Task: estimate the PET-OMat-S+D3(BJ) (machine-learned potential) result for ordered WS0.75Se1.25 (Cm) (under uniaxial strain of +3% in the [010] direction, other dimensions fixed).
Answer: E_strain 10.32 meV per atom and uniaxial tensile stress (negative in compression) 5.559 GPa

Q: What does DFT-PBE give for PdPt2Te3 (Cmc21) (biaxially strained by +2% in the (001) plane)?
A: The a-axis length is 4.342 Å, the unit-cell edge length b is 22.68 Å, the cell length c is 5.584 Å, the theoretical density is 10.62 g/cm³, the avg. NN distance rNN is 2.807 Å and the shortest Pd–X distance (X in the first shell) is 2.789 Å.

Task: estimate the r²SCAN+rVV10 result for LiAlPI (R3m) (remark: doubtful).
Answer: N(E) within ~0.2 eV of EF 0.064 states/eV per atom

Task: estimate the HSE06@PBE result for a 2D sheet of gallium(II) sulfide (biaxially strained in plane by -1.2%).
Answer: CBM depth below vacuum 3.3 eV

Q: What does MS2 give for PbCdS2 (P4/mmm) (at p = 6 GPa)?
A: The N(E) within ~0.2 eV of EF is 0.118 states/eV per atom.

Task: estimate the DFT-PBEsol result for Mn2Fe5Ni (Amm2).
Answer: total magnetic moment per atom 1.7 μB per atom

Q: What does DFT-PBEsol give for Cd2ZnS3 (I-4m2) (+2% uniaxial strain along [100])?
A: The electron effective mass is 0.13 m_0.

Task: estimate the DFT-PBE result for CoCuSnBi (P3m1) (keeping the AuCuSnBi lattice).
Answer: N(E) within ~0.2 eV of EF 0.832 states/eV per atom, spin polarization around the Fermi energy -22.11 % and maximum spin magnetic moment on a single atom 0.617 Bohr magnetons

Q: What does PBE+D3(BJ) give for ordered WS0.25Se1.75 (Pm) (biaxially strained by +0.5% in the (001) plane) (remark: doubtful)?
A: The electron effective mass is 0.47 m_0.

Q: What does DFT-PBEsol give for wurtzite indium antimonide (under uniaxial strain of +1.5% in the [1-100] direction, other dimensions fixed) (remark: without LO-TO splitting)?
A: The top zone-centre optical mode is 171 1/cm.
As measured, unstrained InSb (zincblende, F-43m) has a highest zone-centre phonon of 179.6 cm⁻¹ (300 K, polarized micro-Raman).

Task: estimate the DFT-PBEsol result for LaYGa2O6 (I-42m) (on the lattice of LaYAl2O6).
Answer: avg. NN distance rNN 1.990 Å and ⟨dNN⟩ (Ga site, 6-fold coordination) 1.908 Å

Task: estimate the EAM (force field) result for WMo2 (P-3m1) (uniaxial strain ∥ [0001]: -2.4%).
Answer: lowest Γ-point phonon frequency excluding acoustic modes (imaginary reported as negative) 154.6 1/cm